With DFT (PBE), we obtain for Ba3ZrTi2O9 (space group Cmmm) (+1.5% uniaxial strain along [100]) an average volume per atom of 13.8 Å3/atom.

With MACE-MPA-0 (machine-learned potential), we obtain for BaSc2TiO6 (space group R32) (under 2.5 GPa) an average volume per atom of 13.3 Å3/atom.

Calculations on cubic BaZrO3 (space group Pm-3m) with DFT (PBEsol) yield an average volume per atom of 14.9 Å3/atom. As measured, it has a volume of 14.73 Å³/atom (diffraction).

Calculations on ZrHf2SiO8 (space group P2) with CHGNet 0.3.0 (machine-learned potential) yield an average volume per atom of 11.3 Å3/atom.